DFT-LDA run on rhombohedral GdNaS2 in R-3m, no. 166 finished: magnetization M = 1.75 μB per atom [lab value: saturation moment per atom 1.8 μB (powder, 0.5 K, SQUID magnetometry)]
TM run on trigonal Au4Ga4Se7Te in P3m1, no. 156 finished: average DOS within approximately ±0.4 eV of the Fermi level = 0.501 states/eV per atom
PET-MAD-S 1.6 (machine-learned potential) run on tetragonal AlP2Pt10Ti in I4/mmm, no. 139 finished: ΔHf = -0.69 eV per atom
DFT (PBEsol) run on tetragonal AgPd2Sr2 in P4/mbm, no. 127 (remark: without LO-TO splitting) finished: maximum zone-center phonon frequency (no LO-TO splitting) = 167 cm-1
HSE06+D3(BJ) run on triclinic C10H10Br2N2 in P-1, no. 2, at 2 GPa finished: computed lowest direct bandgap = 2.143 eV, hole effective mass (harmonic mean over directions) = 2.651 m_e
r2SCAN50 run on chalcopyrite AgGaSe2 finished: computed lowest direct bandgap = 3.885 eV, median of the optical transition energies = 8.486 eV [lab value: band gap 1.83 eV]
HLE17 run on monoclinic Cd5HgS3Te3 in Cm, no. 8, +1.6% biaxial strain in the (001) plane, other dimensions held finished: electron effective mass m* = 0.13 m_e
DFT (PBEsol) run on rhombohedral Ag2O6TiW in R3, no. 146 finished: atomic volume = 12.6 Å^3/atom
WC run on In4B3N2As5 in R3m finished: average DOS within approximately ±0.4 eV of the Fermi level = 0.284 states/eV per atom
r2SCAN meta-GGA run on Ti4Ir2Si3Ge in Imma finished: ΔHf = -0.89 eV per atom
N12 run on σ-Ta2Al in P42/mnm, +2.4% biaxial strain in the (110) plane finished: average DOS within approximately ±0.4 eV of the Fermi level = 0.671 states/eV per atom
DFT (PBEsol) run on FePtNi4 in C2/m, +3.6% shear strain between [001] and [010] finished: magnetization M = 0.94 μB per atom
AM05 run on tetragonal Ag8In in I4/mmm, no. 139 (remark: doubtful: the k-mesh, or the interpolation on it, may be too coarse) finished: average DOS within approximately ±0.2 eV of the Fermi level = 0.278 states/eV per atom
DFT (PBEsol) run on LiCuZnHfS4 in P222, +1% uniaxial strain along [010] finished: hole effective mass (harmonic mean over directions) = 1.286 m_e, strain energy Es = 0.200 meV/atom, uniaxial stress (+ tensile, − compressive) = 0.339 GPa
SevenNet-l3i5 (machine-learned potential) run on rhombohedral InSbSeZn in R3m, no. 160 finished: ΔHf = -0.34 eV per atom
MACE-MPA-0 (machine-learned potential) run on tetragonal In4IrSc5 in P4/mmm, no. 123, -1% biaxial strain in the (001) plane finished: strain energy Es = 0.912 meV/atom, mean in-plane stress σ∥ (positive = tensile) = -0.708 GPa
DFT (PBEsol) run on rhombohedral O6Pb2SnTi in R3m, no. 160 finished: ΔHf = -1.95 eV per atom
r2SCAN meta-GGA run on orthorhombic AlSb2Ti5Zr in Amm2, no. 38 finished: density ρ = 5.812 g/cm^3, ⟨dNN⟩ = 2.704 Å, a-axis length = 3.778 Å, unit-cell parameter b = 12.50 Å, unit-cell parameter c = 7.274 Å, mean Sb-site bond distance (CN = 9) = 2.876 Å
r2SCAN+rVV10 run on hexagonal AlRu7 in P-6m2, no. 187 finished: average DOS within approximately ±0.2 eV of the Fermi level = 0.759 states/eV per atom
DFT (PBEsol) run on triclinic Hg3Mg2Si4Sr2Zn in P1, no. 1, Cm order with 39% unlike pairs finished: average DOS within approximately ±0.4 eV of the Fermi level = 0.203 states/eV per atom
r2SCAN+D3(BJ) run on monoclinic C2H6Cu in P21/c, no. 14 finished: average DOS within approximately ±0.4 eV of the Fermi level = 0.084 states/eV per atom
HSE06 hybrid DFT run on tetragonal Hf2PdSb3 in P-4m2, no. 115 finished: atomic volume = 21.8 Å^3/atom
MACE-MPA-0 (machine-learned potential) run on tetragonal HfMoN7Nb5 in I4mm, no. 107 (remark: without LO-TO splitting) finished: maximum zone-center phonon frequency (no LO-TO splitting) = 553 cm-1
DFT-LDA run on tetragonal Pt4Te in P-421c, no. 114 (remark: doubtful: it includes the strain energy of another functional's geometry) finished: ΔHf = 0.19 eV per atom
PBEsol+D3 run on CO2-III, at 6 GPa finished: hole effective mass (harmonic mean over directions) = 1.984 m_e
DFT (PBEsol) run on CdNbF6 in Fm-3m finished: computed E_gap = 0.00 eV
DFT-LDA run on gamma-CsPbI3 in Pnma, +1.5% biaxial strain in the (001) plane finished: computed lowest direct bandgap = 2.395 eV
M05 run on monoclinic P3SbSi2Zn2 in C2, no. 5, on the lattice of Zn2Si2P3As finished: computed lowest direct bandgap = 2.284 eV
mBEEF run on rhombohedral AuPt3Sn8 in R-3, no. 148, at 3 GPa finished: average DOS within approximately ±0.4 eV of the Fermi level = 0.469 states/eV per atom
r2SCAN meta-GGA run on SrNiIn in Pnma finished: density ρ = 6.231 g/cm^3, ⟨dNN⟩ = 2.840 Å, a-axis length = 7.489 Å, unit-cell parameter b = 4.477 Å, unit-cell parameter c = 8.303 Å, mean Ni-site bond distance (CN = 9) = 3.003 Å
HSE06 hybrid DFT run on triclinic MgO8P4 in P-1, no. 2 finished: ΔHf = -1.49 eV per atom
r2SCAN meta-GGA run on cubic NiZn in Pm-3m, no. 221, on the lattice of NiNb finished: average DOS within approximately ±0.2 eV of the Fermi level = 0.435 states/eV per atom, mean magnitude of the group velocity on the Fermi surface = 6.006 10⁵ m/s, spin polarisation of the electronic states near the Fermi level = 9.65 %, largest on-site spin moment = 0.291 μ_B